compound	symmetry	case	lab value	functional	volume per atom [Å3/atom]
Sc2Sb2Se3Te3	Pm	at p = 2 GPa	-	r2SCAN+D3(BJ)	26.7
SrB2PbO6	R-3	biaxially strained by +1.5% in the (0001) plane	-	MACE-MPA-0 (machine-learned potential)	13.3
Ir3Co4	Immm	-	-	SevenNet-0 (machine-learned potential)	12.4
YF3	Pmmn	-	YF3 (Pnma): volume = 11.95 Å³/atom (diffraction)	r2SCAN	11.6
Sc4RhCu2In	R-3m	at p = 8 GPa	-	r2SCAN	17.1
Li2HgGeS2Se2	Fmm2	biaxially strained by -2% in the (001) plane	-	r2SCAN	22.6
CaPdGe	P21/c	-	-	HSE12s	20.7
cubic InN	-	at p = 15 GPa	InN (P63mc) at ambient pressure: volume = 15.39 Å³/atom (diffraction)	MACE-MPA-0 (machine-learned potential)	14.6